ordered Hf0.5Zr0.5 in P-6m2, under biaxial strain of +3% in the (0001) plane, other dimensions fixed
functional: PET-OMat-S (machine-learned potential)
energy relative to the unstrained cell: 27.67 meV/atom
mean in-plane stress, positive in tension: 6.144 GPa

ordered MoS1.75Se0.25 in P3m1, at p = 2 GPa
functional: optB88-vdW
mean electron mass: 0.60 m_e

ReWS2Se2 in P-6m2, at p = 2 GPa
functional: LDA
remark: doubtful
density of states at the Fermi level: 0.792 states/eV per atom

Pb3Ni2Cr in I41/amd
functional: PBE
largest spin moment on one atom: 3.130 μB

β-SnSe in Cmcm, (010) in-plane biaxial strain of -0.75%
functional: rev-vdW-DF2
volume: 26.5 Å³/atom
expt.: unstrained SnSe (Fm-3m): volume 27.27 Å³/atom (diffraction)

SiSe2 in P3121, +1% biaxial strain in the (0001) plane, other dimensions held
functional: PET-OMat-S+D3(BJ) (machine-learned potential)
remark: without LO-TO splitting
top optical phonon: 429 cm-1
expt.: unstrained SiSe2 (bulk chain structure of edge-sharing tetrahedra, Ibam): highest zone-centre phonon 515 cm⁻¹ (Raman)

1T-HfS2 in P-3m1
functional: LDA
shear modulus (Hill average): 32.88 GPa
Young's modulus (Hill average): 79.40 GPa
elastic constant C11: 157.2 GPa
elastic constant C12: 30.48 GPa
elastic constant C13: 9.55 GPa

GaInAsP in Pmm2
functional: PET-OMat-S (machine-learned potential)
volume: 25.1 Å³/atom